First-principles data

When BiAsTe3 (P21/m) is calculated with GGA-PBEsol (remark: doubtful), the mean clamped-ion dielectric constant is 30.76, the isotropic average of the lattice thermal conductivity tensor at 300 K is 0.826 W/mK, the average lattice thermal conductivity of the isotopically pure crystal at 300 K is 0.827 W/mK and the directionally averaged long-wavelength refractive index is 5.546.

When AuScS2 (R-3m) is calculated with AK13, the mean clamped-ion dielectric constant is 6.325 and the directionally averaged long-wavelength refractive index is 2.515.

When Na3In3Se2S4 (C2/m) is calculated with GGA-PBEsol, the mean clamped-ion dielectric constant is 6.580 and the directionally averaged long-wavelength refractive index is 2.565.

We ran GGA-PBEsol on Ba3Zn3SbAs2H3 (R3) (remark: doubtful) and found that its mean clamped-ion dielectric constant is 11.71 and its directionally averaged long-wavelength refractive index is 3.421.

We ran EV93 on Li2Tl2STe3 (C2) (remark: doubtful) and found that its mean clamped-ion dielectric constant is 8.337 and its directionally averaged long-wavelength refractive index is 2.887.

When Ba3MoO6 (C2/m) (under biaxial strain of +1.5% in the (001) plane, other dimensions fixed) is calculated with r2SCAN+D3(BJ)-ATM, the mean clamped-ion dielectric constant is 4.421 and the directionally averaged long-wavelength refractive index is 2.103.

We ran LDA on β-Ge3N4 (P63/m) (+3.6% shear strain between [1-100] and [11-20]) and found that its mean clamped-ion dielectric constant is 5.001 and its directionally averaged long-wavelength refractive index is 2.236. As measured, unstrained Ge3N4 (Fd-3m) has a refractive index of 2.4 (Brillouin scattering combined with laser ultrasonics).

We ran LDA on Rb4SeTe (R-3m) ((11-20) biaxial strain, ε = -3.6%) and found that its mean clamped-ion dielectric constant is 3.572 and its directionally averaged long-wavelength refractive index is 1.890.

We ran AK13 on BaMgOS (P63mc) and found that its mean clamped-ion dielectric constant is 3.357, its directionally averaged long-wavelength refractive index is 1.832 and its ne − no is -0.075.

We ran GGA-PBEsol on Mg4ZnSe5 (I4/m) and found that its mean clamped-ion dielectric constant is 7.776 and its directionally averaged long-wavelength refractive index is 2.788.

We ran GGA-PBEsol on Cs3KAu2AsP (Pm) ((001) biaxial strain, ε = +1%) (remark: doubtful) and found that its mean clamped-ion dielectric constant is 7.417 and its directionally averaged long-wavelength refractive index is 2.723.

When Pb4STe3 (C2/m) is calculated with r²SCAN (remark: doubtful), the mean clamped-ion dielectric constant is 20.33 and the directionally averaged long-wavelength refractive index is 4.509.

We ran GGA-PBEsol on RbMgAsBrCl5 (P1) and found that its mean clamped-ion dielectric constant is 3.218 and its directionally averaged long-wavelength refractive index is 1.794.

When Al6P2As3Sb (P-4m2) is calculated with AK13, the mean clamped-ion dielectric constant is 7.368 and the directionally averaged long-wavelength refractive index is 2.714.

When Ta2O5 (Pmmn) (+1.5% biaxial strain in the (001) plane) is calculated with r²SCAN, the mean clamped-ion dielectric constant is 4.903 and the directionally averaged long-wavelength refractive index is 2.214. In the lab, unstrained Ta2O5 (phase not stated) shows an electronic permittivity of 4.84 (refractive index squared) and a refractive index of 2.24 (single crystal, at 514.5 nm).

When BaSr2Lu4O9 (R3) is calculated with r²SCAN, the mean clamped-ion dielectric constant is 3.839, the directionally averaged long-wavelength refractive index is 1.959 and the ne − no is 0.029.